Computed values

Within PBEsol+SOC, tetragonal Zr5VAu2 (P-4m2, tetragonal) (remark: not the ground state) is found to have a N(E) within ~0.4 eV of EF of 1.003 states/eV per atom, a largest local magnetic moment (spin contribution) of 1.070 Bohr magnetons and a highest atom-resolved orbital moment mL in absolute value of 0.029 Bohr magnetons.
BaMg2AgIn (I4mm) was studied in DFT-LDA, where its N(E) within ~0.2 eV of EF equals 0.825 states/eV per atom.
Within MACE-MPA-0 (machine-learned potential), tetragonal Ti5Cu (P4/mmm, tetragonal) is found to have a formation energy per atom of -0.02 eV per atom.
trigonal TlCu3S2 (P-3m1, trigonal) was studied in PET-OMAD-S (machine-learned potential), where its volume equals 21.7 Å3/atom.
Within GFN1-xTB (tight binding), tetragonal B2NP (P-4m2, tetragonal) (+2.4% equibiaxial strain in (001)) is found to have a theoretical minimum direct energy gap of 3.038 eV.
hexagonal WH (P6_3/mmc, hexagonal) (-3% equibiaxial strain in (0001)) was studied in DFT (r2SCAN), where its lowest Γ-point phonon frequency excluding acoustic modes (imaginary reported as negative) equals 149.3 cm-1.
Within hybrid DFT (HSE06), hexagonal MoP (+1.5% equibiaxial strain in (11-20)) (remark: without LO-TO splitting) is found to have a highest optical phonon frequency at Γ of 411 cm-1. Measurements on unstrained MoP (P-6m2) find a highest zone-centre phonon of 409 cm⁻¹ (single crystal, Raman at room temperature).
trigonal ZrTiPtS6 (P3m1, trigonal) was studied in evGW0@r2SCAN, where its theoretical minimum direct energy gap equals 1.583 eV.